Calculated properties

When Cs2PNO6 [Pm] ((100)-plane biaxial strain: +2%) is calculated with PBE0@PBE, the computed smallest direct gap is 5.828 eV.
We ran revPBE on a 2D sheet of GaIn5Te2Se4 and found that its computed energy band gap is 1.31 eV.
We ran DFT (LDA) on LiAu3 [Pm-3m] and found that its mean atomic volume is 15.4 Å3/atom. In the lab, it shows a volume of 15.68 Å³/atom (diffraction).
When Ir3PtSiGe3 [Pm] is calculated with DFT (LDA), the mean atomic volume is 15.1 Å3/atom.
We ran DFT-PBEsol on trigonal Te [P3121] (+1.5% uniaxial strain along [1-100]) and found that its average strain perpendicular to the loading direction is -0.389 %.
We ran DFT (LDA) on NbHfSr2O6 [P4/mmm] and found that its DOS within ~0.2 eV of EF is 0.241 states/eV per atom.
We ran DFT-PBE on InScY2N4 [Cm] and found that its shortest bond length from Sc to its first coordination sphere is 2.247 Å and its longest Sc–neighbour distance in the first coordination sphere is 2.372 Å.
We ran DFT-r2SCAN on Sr2Cu2SiGe [Pmm2] (remark: doubtful: it includes the strain energy of another functional's geometry) and found that its ΔEf is -0.42 eV atom⁻¹.
When Mn4Se3Te [Pmm2] (-3.6% axial strain along [100] at fixed cross-section) is calculated with DFT-r2SCAN, the magnetic moment is 0.00 μ_B/atom.
When RuSi [P213] (on the lattice of CoSi) is calculated with DFT-r2SCAN, the modulus of rigidity (Hill average) is 220.6 GPa, the Hill Young's modulus EH is 588.6 GPa, the elastic stiffness c11 is 879.2 GPa, the elastic stiffness c12 is 446.1 GPa and the elastic stiffness c44 is 223.4 GPa.
We ran r2SCAN+rVV10 on HfGeTi2O8 [Pmm2] and found that its ΔEf is -2.95 eV atom⁻¹.
We ran LDA (VWN) on PtIrMoW [Pmm2] and found that its DOS within ~0.2 eV of EF is 0.514 states/eV per atom and its avg. Fermi velocity vF is 5.330 10⁵ m/s.